r²SCAN run on LaScN₂ in P4/mmm, same cell size and shape as LaLuN₂ finished: calculated E_g = 0.00 eV
PBE0@PBE run on HfPtS₄ in P2/m, biaxial ε_∥ = +2%, (100) plane finished: calculated E_g = 1.75 eV
HSE06@PBE run on Al₂TaNbO₈ in Cm, biaxial ε_∥ = -1.2%, (010) plane finished: calculated E_g = 5.66 eV
PBE run on InGaN2 in R3m (remark: doubtful: the gap is so narrow that the bands may be crossed or inverted) finished: calculated E_g = 0.09 eV [measured: In0.5Ga0.5N (alloy, wurtzite, P63mc): band gap = 1.75 eV (film, 295 K, optical absorption)]